Calculated properties

Ni2CuAgC8N8 (space group Amm2)
functional: r2SCAN+rVV10
volume per atom: 15.2 Å³/atom

lutetium(III) selenide (space group C2/c)
functional: DFT-r2SCAN
smallest separation between any lutetium atom and another atom: 2.760 Å

LaLiOSe (space group P4/nmm)
functional: DFT (LDA)
volume per atom: 17.8 Å³/atom

ScTiCu4In2 (space group P4/mmm)
functional: AM05
volume per atom: 15.2 Å³/atom

HgF2 (space group Pnma)
functional: DFT-r2SCAN
remark: without LO-TO splitting
highest Γ-point phonon frequency: 384 cm^-1

TiNi2Si2 (space group P4/mbm), on the lattice of MoNi2Si2
functional: DFT-r2SCAN
remark: doubtful
maximum local spin moment: 0.163 Bohr magnetons

La2InGe (space group Amm2)
functional: SevenNet-0 (machine-learned potential)
frequency of the lowest Γ-point optical mode (negative values denote imaginary frequencies): 45.57 cm^-1

LiYTe2 (space group I4_1/amd)
functional: DFT-PBEsol
ΔE_f: -1.28 eV atom⁻¹

AuGaS2 (space group R-3m)
functional: DFT-HSE06
calculated lowest direct bandgap: 2.440 eV

Sr2PtSe (space group R-3m)
functional: PET-OMat-S+D3(BJ) (machine-learned potential)
volume per atom: 29.1 Å³/atom

MgAgSe2O6 (space group C2/m), +2.4% [100] uniaxial strain
functional: DFT-r2SCAN
longest Mg bond length in the first coordination shell: 2.142 Å
strain averaged over the two transverse directions: -0.460 %

CaLaAuZn (space group F-43m)
functional: DFT-r2SCAN
ΔE_f: -0.59 eV atom⁻¹

Cs4Au4Se2TeS (space group Imm2), with the lattice vectors of Rb4Au4Se2TeS
functional: DFT-HSE06
calculated energy gap: 2.56 eV

Sn3GeSe8 (space group P2/m)
functional: r2SCAN+rVV10
volume per atom: 25.5 Å³/atom

CsAlC2S6 (space group R-3)
functional: DFT-HSE06
calculated energy gap: 1.82 eV

BaPdRhGe2 (space group I-4m2), with the lattice vectors of BaCoRhGe2
functional: DFT-r2SCAN
D(E) averaged from about 0.2 eV below to about 0.2 eV above E_F: 0.602 states/eV per atom
Drude plasma energy ħω_p averaged over directions: 3.846 eV
ω_p (basal plane): 3.901 eV
free-carrier plasma energy in the c direction: 3.735 eV
direction-averaged ρλ: 15.81 10⁻¹⁶ Ω m²
bulk resistivity × MFP, basal plane: 14.54 10⁻¹⁶ Ω m²

CaHfN2 (space group R-3m)
functional: PET-OMAD-S (machine-learned potential)
remark: without LO-TO splitting
highest Γ-point phonon frequency: 624 cm^-1

La2Rh4CoNiB2 (space group I4/mmm)
functional: DFT-r2SCAN
magnetic moment per atom: 0.07 Bohr magnetons per atom

InGaPAs (space group Pmm2), -3.6% strain along the [001] axis, no transverse cell relaxation
functional: DFT-PBEsol
strain energy: 10.89 meV atom⁻¹
longitudinal stress in uniaxial tension (+) or compression (−): -3.842 GPa

NiWO4 (space group P2/c), -1% biaxial strain in the (001) plane
functional: DFT-r2SCAN
remark: not the ground state
volume per atom: 10.5 Å³/atom
experimental value: unstrained NiWO4 (P2/c): volume = 10.65 Å³/atom (diffraction)

CdHgZn2S4 (space group Amm2)
functional: Stillinger-Weber (force field)
volume per atom: 22.2 Å³/atom

BeZnGe2Bi4 (space group I-4)
functional: DFT-PBEsol
D(E) averaged from about 0.2 eV below to about 0.2 eV above E_F: 0.107 states/eV per atom
G_Hill: 21.39 GPa
polycrystalline Young's modulus (Hill): 55.55 GPa
elastic modulus C11: 64.48 GPa
elastic modulus C12: 36.95 GPa
elastic modulus C13: 35.87 GPa

Co2Al2PbSi (space group Imma)
functional: DFT-PBEsol
compression modulus: 116 GPa

RuRh3Pt4 (space group P4/mmm)
functional: DFT-r2SCAN
D(E) averaged from about 0.2 eV below to about 0.2 eV above E_F: 1.170 states/eV per atom